First-principles data

MoW2C (space group #63); PET-OMat-S (machine-learned potential); bulk modulus B: 298 GPa
Mg4Pt3Al (space group P4/mmm); HSE06; calculated electronic band gap: 0.00 eV
Mn2FePtCo2 (space group #99); MACE-MPA-0 (machine-learned potential); lowest zone-center optical phonon frequency (negative if imaginary): 96.33 1/cm
fluorite-type GeO2; LDA; V/N: 9.0 Å3/atom; vs observed: GeO2 (P42/mnm): volume = 9.26 Å³/atom (diffraction)
Sc2WMo (space group P4mm); MACE-MPA-0 (machine-learned potential); bulk modulus B: 92 GPa
Cd2Ge2PBi2As (space group #1), P1 order with 50% unlike pairs; SevenNet-l3i5 (machine-learned potential); V/N: 30.0 Å3/atom
Ce2Ni4InSi3 (space group #115); PBEsol; average DOS within approximately ±0.2 eV of the Fermi level: 1.046 states/eV per atom
Zr4In2AlGa (space group #65), -2% biaxial strain in the (001) plane; HSE06 (remark: doubtful); E_strained − E_unstrained: 12.10 meV atom⁻¹